Within hybrid DFT (HSE06), Ga$_2$MoWO$_8$F$_2$ (P$\bar{4}$m2) is found to have a calculated band gap of 4.84 eV.
KBaBi (F$\bar{4}$3m) was studied in N12-SX, where its calculated band gap equals 1.23 eV.
Co$_3$GeAl$_2$ (P4/mmm) was studied in hybrid DFT (HSE06), where its calculated band gap equals 0.00 eV.
MoAs2 (P63/mmc) (on the lattice of CrAs2) was studied in DFT (r2SCAN), where its calculated band gap equals 0.00 eV. As measured, unstrained MoAs2 (C2/m) has a band gap of 0 eV (a metal, no gap).
Ir$_4$Cu$_3$ (R3) was studied in vdW-DF-cx, where its calculated band gap equals 0.00 eV.
ZrTaRu$_2$ (Fm$\bar{3}$m) was studied in SCAN, where its calculated band gap equals 0.00 eV.
Within hybrid DFT (HSE06), Y2Pd2O5 (P42/m) is found to have a calculated band gap of 2.99 eV.
BaSc$_2$S$_2$Se$_2$ (Cccm) was studied in AM05, where its calculated band gap equals 2.20 eV.
Bi$_2$Te$_2$O$_7$ (C2/m) (-1% [100] uniaxial strain) was studied in DSH, where its calculated band gap equals 4.36 eV.
Within vdW-DF-cx, Au$_2$Ag$_8$InSb (C2/m) is found to have a calculated band gap of 0.00 eV.
Within HSEsol, hexagonal diamond (carbon) is found to have a calculated band gap of 4.22 eV. In the lab, C (diamond, Fd-3m) shows a band gap of 5.4 eV (300 K).
ZnAg (P$\bar{3}$m1) was studied in hybrid DFT (HSE06), where its calculated band gap equals 0.00 eV. In the lab, ZnAg (phase not stated) shows a band gap of 0 eV (metallic, no gap).
Within TPSSh, BaPtAs$_2$O$_8$ (C2/m) is found to have a calculated band gap of 2.68 eV.
ZnPbSn$_2$P$_3$Sb (P1) (-0.5% equibiaxial strain in (100)) was studied in DFT (LDA), where its calculated band gap equals 0.00 eV.
CsRbPbBrI$_3$ (Imm2) was studied in hybrid DFT (HSE06), where its calculated band gap equals 2.47 eV.
chalcopyrite BeSnAs$_2$ was studied in hybrid DFT (HSE06), where its calculated band gap equals 1.36 eV.
Within hybrid DFT (HSE06), InAl$_2$P$_3$ (Imm2) (at a pressure of 1 GPa) is found to have a calculated band gap of 2.21 eV.
Within MVS, Ba$_3$Hf$_2$O$_7$ (I4/mmm) (+1.5% equibiaxial strain in (100)) is found to have a calculated band gap of 4.33 eV.
Within hybrid DFT (HSE06), AuTlI$_2$Br$_2$ (C2/c) is found to have a calculated band gap of 1.01 eV.
Within TM, dititanium nitride (P$\bar{3}$m1) is found to have a calculated band gap of 0.00 eV.
Within DFT-PBEsol, chalcopyrite AgGaSe2 (I-42d) is found to have a calculated band gap of 0.23 eV. Measurements on AgGaSe2 (I-42d) find a band gap of 1.76 eV (powder, room-temperature reflectance).
Within LDA (VWN), CsK$_3$Cl$_4$ (Cmmm) is found to have a calculated band gap of 4.52 eV.
Within hybrid DFT (HSE06), Zn$_2$AlBiO$_6$ (R3) (under biaxial strain of -3% in the (11$\bar{2}$0) plane, other dimensions fixed) is found to have a calculated band gap of 2.63 eV.
Within hybrid DFT (HSE06), Na$_2$SnGeCl$_6$ (R3) (-1.5% [1$\bar{1}$00] uniaxial strain) is found to have a calculated band gap of 4.61 eV.